HSE06 run on TiHfCa2O6 (I4/m) finished: cell volume per atom = 12.0 Å3/atom
GGA-PBEsol run on NiRh5 (P-3m1) finished: cell volume per atom = 13.1 Å3/atom
GGA-PBEsol run on MgPbS2 (I-42d) finished: cell volume per atom = 27.9 Å3/atom
MACE-MPA-0 (machine-learned potential) run on Ga2CuTe4 (Aem2) finished: cell volume per atom = 30.4 Å3/atom
GGA-PBEsol run on boron oxide-I, P3121 before optimization finished: cell volume per atom = 9.1 Å3/atom [experiment: volume = 9.05 Å³/atom (diffraction)]
HSE06+D3 run on Sn2HfSSe5 (P3m1), [1-100] axis strained uniaxially by -1.5% finished: cell volume per atom = 25.6 Å3/atom
rigid-ion Morse (force field) run on pseudobrookite-type magnesium dititanate finished: cell volume per atom = 11.7 Å3/atom [experiment: volume = 11.37 Å³/atom (diffraction)]
GGA-PBEsol run on HfZr3O8 (R-3m) finished: cell volume per atom = 10.8 Å3/atom